formula  symmetry  theory  calculated electronic band gap [eV]  experiment
half-Heusler HfRhSb  F-43m  HSE06  1.48  -
tetragonal Ca3Ga2Ge2SiO12  I4_1/acd, #142  HSE06  5.30  -
diamond cubic Si  Fd-3m, #227  HSE06+D3  1.09  band gap = 1.1 eV (bulk)
tetragonal Fe3Co4Ga  P-4m2, #115  r2SCAN  0.00  -
orthorhombic V3AsN  Cmcm, #63  r2SCAN  0.00  band gap = 0 eV (filled Re3B type, a metal, no gap)
antifluorite Mg2C  -  HSE06  1.40  -
cubic Laves phase LaAl2  Fd-3m, #227  r2SCAN  0.00  band gap = 0 eV (a metal, no gap)
monoclinic Tl2BiSbTe4  P2/m, #10  HSE06  0.46  -
orthorhombic LuInO3  Ibca, #73  HSE06  3.60  -
orthorhombic AgAlSeS  I2_12_12_1, #24  r2SCAN  2.09  -
monoclinic CaV2O6  C2/m, #12  r2SCANh  4.19  -
BaCa2Ge4  Immm  r2SCAN  0.00  -
tetragonal AgHg2AlTe4  I-42m, #121  HSE06  0.91  -
chalcopyrite ZnGeAs2  -  G0W0 with spin-orbit coupling  1.05  band gap = 1.15 eV (chalcopyrite, at Γ)
NaBiS2  R-3m  HSE06  2.13  NaBiS2 (alloy, Fm-3m): band gap = 1.4 eV (nanostructure, optical absorption)
monoclinic In4SnO8  C2/m, #12  HSE06  2.74  -
orthorhombic BaPbO3  Imma, #74  r2SCAN  0.29  -
orthorhombic NaBaLaWO6  Pnnn, #48  r2SCAN  3.10  -
monoclinic ordered CuBSe1.5S0.5  C2, #5  r2SCAN  1.66  -
orthorhombic C4H7AsO2S2  P2_12_12_1, #19  HSE06  4.58  -
monoclinic Ba2LaRuO6  C2/m, #12  r2SCAN  1.15  -
LiAlSe2  I-42d  r2SCAN+rVV10  3.44  LiAlSe2 (Pna21): band gap = 3.6 eV (powder, optical band gap)
dehydroxylated pyrophyllite (Al2Si4O11)  P-1  HSE06  6.13  -
hexagonal Nb4InC2As  P-6m2, #187  r2SCAN  0.00  -
tetragonal ordered Hg0.25Zn0.75Te  I-42m, #121  DD-RSH-CAM with spin-orbit coupling  1.71  -
K2Ca(CO3)2  R-3m  HSE06  6.40  -
monoclinic ordered Ga0.75Al0.25N  Pm, #6  r2SCAN+rVV10  2.89  Ga0.75Al0.25N (alloy): optical gap = 4.2 eV (film, nanostructure, 10 K, approximate absorption edge, waveguide layer in GaN quantum dot heterostructure, photoluminescence excitation)
coesite (SiO2)  C2/c, #15  HSE06  7.71  SiO2 (α-quartz, P3121): band gap = 8.9 eV
cubic perovskite SrSiO3  -  HSE06  4.73  -
GeTe  Pnma  HSE06 with spin-orbit coupling  0.47  GeTe (amorphous): optical gap = 0.52 eV (298 K, photon energy where absorption coefficient is 100 cm-1)
tetragonal ZnSiBi2  I-42d, #122  HSE06  0.00  -
monoclinic Cs2SiS3  C2/m, #12  HSE06  4.07  -